Computed values

Q: What does a study of an altermagnet's splitting in HSE06 (with r2SCAN+U's k-mesh correction) give for LiCo2F5 in I41/amd, No. 141 (remark: from a coarse k-mesh)?
A: The mean altermagnetic splitting in HSE06 is 0.051 eV.

Q: What does DFT (r2SCAN) give for Sr2BiGaO6 in I4/m, No. 87?
A: The energy of formation is -2.18 eV/atom.

Task: estimate the a learned potential, on a structure that the potential relaxed and DFT didn't result for Be5GeO4N2 in P-4m2, No. 115.
Answer: volume by a learned potential, on a structure that it relaxed and DFT didn't 7.61 Å³ per atom, formation energy by a learned potential, on a structure that it relaxed and DFT didn't -2.291 eV per atom and energy above rivals by a learned potential, on a structure that it relaxed and DFT didn't 67 meV per atom

Q: What does DD-r2SCANH give for B4P2O11 in C2, No. 5?
A: The excess of the least direct gap over the band gap by DD-r2SCANH is 0.03 eV.

Q: What does DFT (r2SCAN) give for CoNi4Ga6 in P4/mmm, No. 123?
A: The density is 8.49 g/cm³, the cohesive energy is 3.98 eV/atom and the states at Fermi level is 0.52 per eV per atom.

Task: estimate the r2SCANh result for MgSnN2 in R-3m.
Answer: calculated band gap 3.24 eV
Experiment gives MgSnN2 (alloy, Fm-3m) a band gap of 2.3 eV.

Task: estimate the r2SCAN+U result for K2Mn3F12 in R3m, No. 160.
Answer: calculated band gap 0.82 eV

Q: What does a learned potential, which relaxed it where DFT didn't give for Fe2AsO5 in I41/amd, No. 141?
A: The volume, as a learned potential alone relaxes it is 12.03 Å³ per atom, the formation energy, as a learned potential alone relaxes it is -1.579 eV per atom and the energy above rivals, as a learned potential alone relaxes it is 58 meV per atom.